Calculated properties

LuF3 (P-3m1)
functional: PBE+D3
mean atomic volume: 14.2 Å³/atom

Ba2MoO8W (I-4)
functional: DFT (PBE)
mean atomic volume: 17.2 Å³/atom

NiPd2PtSi4 (Pm), +0.8% biaxial strain in the (100) plane
functional: PET-OMat-S (machine-learned potential)
mean atomic volume: 14.5 Å³/atom

GeLi2PbTe4 (I-4)
functional: SevenNet-0+D3(BJ) (machine-learned potential)
mean atomic volume: 32.8 Å³/atom

Al2Bi2O9V2 (Pbam)
functional: PBE+U
mean atomic volume: 13.6 Å³/atom

GaRbTe2 (P63/mmc)
functional: PET-OMat-S (machine-learned potential)
mean atomic volume: 33.8 Å³/atom

AuCu2 (I4/mmm), -1% uniaxial strain along [110]
functional: EAM (force field)
mean atomic volume: 13.4 Å³/atom

GeMg2O6Sn (R3), +0.5% biaxial strain in the (0001) plane
functional: rigid-ion Morse (force field)
mean atomic volume: 10.7 Å³/atom

Ge7Sn (P3m1)
functional: DFT (PBE)
mean atomic volume: 25.6 Å³/atom

AlInP2 (P3m1)
functional: SevenNet-l3i5 (machine-learned potential)
mean atomic volume: 23.5 Å³/atom

shandite Co3S2Sn2, +3% biaxial strain in the (10-10) plane
functional: MACE-MPA-0 (machine-learned potential)
mean atomic volume: 16.2 Å³/atom
experiment: unstrained Co3S2Sn2 (R-3m): volume 15.54 Å³/atom (diffraction)

AlAs3Ga3Sb (Amm2)
functional: GFN1-xTB (tight binding)
mean atomic volume: 24.6 Å³/atom

Fe2InTm (Fm-3m)
functional: r²SCAN+rVV10
remark: doubtful
mean atomic volume: 17.2 Å³/atom

Mg3CdN2I2 (Cmm2)
functional: PBE+D3
mean atomic volume: 22.7 Å³/atom

Fe5Ni (R-3m), +1.6% biaxial strain in the (11-20) plane
functional: DFT (PBE)
mean atomic volume: 13.8 Å³/atom

Ba4O5Pb (I4/mmm)
functional: DFT (PBE)
mean atomic volume: 21.4 Å³/atom

bcc Sn (Im-3m), at 0.5 GPa
functional: MS2
mean atomic volume: 25.5 Å³/atom
experiment: Sn (I41/amd) at ambient pressure: volume 27.06 Å³/atom (298 K, diffraction)

AuInSSe (R3m)
functional: DFT (PBEsol)
mean atomic volume: 20.3 Å³/atom

Al2CO (P-6m2)
functional: SevenNet-l3i5 (machine-learned potential)
mean atomic volume: 10.7 Å³/atom

BaSrTiSnO6 (Pmmm), +2.4% biaxial strain in the (100) plane
functional: PET-MAD-S 1.6 (machine-learned potential)
mean atomic volume: 13.5 Å³/atom

NaBiO2 (P4mm), at 2.5 GPa
functional: DFT (PBE)
mean atomic volume: 15.3 Å³/atom
experiment: NaBiO2 (C2/c) at ambient pressure: volume 15.60 Å³/atom (diffraction)

NaH (Fm-3m), -2.4% uniaxial strain along [001]
functional: DFT (PBEsol)
mean atomic volume: 13.6 Å³/atom
experiment: unstrained NaH (Fm-3m): volume 14.53 Å³/atom (diffraction)

tetragonal rutile O2Sn
functional: DFT (PBE)
mean atomic volume: 12.8 Å³/atom
experiment: volume 11.92 Å³/atom (diffraction)

Br6CeCs3 (Fm-3m), at 1.5 GPa
functional: DFT (PBE)
mean atomic volume: 46.5 Å³/atom

SSeW (P2/m)
functional: rev-vdW-DF2
mean atomic volume: 19.3 Å³/atom

VN (P63/mmc), started as NiAs type
functional: GFN1-xTB (tight binding)
mean atomic volume: 7.7 Å³/atom
experiment: VN (Fm-3m): volume 8.79 Å³/atom (diffraction)

CSn (P63/mmc)
functional: r²SCAN+D3(BJ)
mean atomic volume: 22.8 Å³/atom

cubic InN
functional: DFT (PBE)
mean atomic volume: 16.3 Å³/atom
experiment: InN (P63mc): volume 15.39 Å³/atom (diffraction)

Ag5PdSn2 (Pmm2)
functional: PET-OMat-S (machine-learned potential)
mean atomic volume: 18.8 Å³/atom

CoW5 (Cmmm), at 7.5 GPa
functional: EAM (force field)
mean atomic volume: 15.0 Å³/atom

InN3Sc2 (P-3m1)
functional: PET-MAD-S 1.6 (machine-learned potential)
mean atomic volume: 11.7 Å³/atom

Mo2S3Te (P-3m1), P3m1 order with 5% unlike pairs
functional: DFT-LDA
mean atomic volume: 18.8 Å³/atom